With HSE06 hybrid DFT, we obtain for Al5N3PAs in Imm2 (+1% biaxial strain in the (010) plane, other dimensions held) a computed band gap E_g of 0.39 eV.
With rev-vdW-DF2, we obtain for SnO in Pmn21 a V/N of 19.0 Å³/atom. When SnO (P4/nmm) is measured, the volume is 17.48 Å³/atom (diffraction).
Calculations on monoclinic BaCuSnF6 in C2, No. 5 with PBEsol+U yield a magnetization M of 0.11 μB per atom.
Calculations on orthorhombic Ga2AlN2P in Imm2, No. 44 with SCAN+rVV10 yield a computed direct band gap of 0.628 eV.
Calculations on tetragonal ordered CdS0.5Te0.5 in P4/mmm, No. 123 with MACE-MPA-0 (machine-learned potential) yield an E_form of -0.33 eV per atom.
Calculations on orthorhombic WMn2GaB4 in Pmmm, No. 47 with DFT (PBEsol) yield an E_form of -0.33 eV per atom.
With SCAN+rVV10, we obtain for tetragonal CaHfNb2O8 in I-4m2, No. 119 a photon energy at which the absorption coefficient reaches 10 μm⁻¹ of 4.869 eV, a reflectance R at λ = 589 nm of 13.29 %, a refractive index n (λ = 589 nm) of 2.147, a k at 589 nm of 0.000, a refractive index n (λ = 193 nm) of 2.448 and a k at 193 nm of 0.948.
Calculations on orthorhombic BaIrO2 in Cmcm, No. 63 ((010)-plane biaxial strain: -1%) with PET-OMAD-S (machine-learned potential) yield an E_strain of 1.478 meV/atom and a direction-averaged in-plane stress σ_ip (positive for tension) of -1.478 GPa.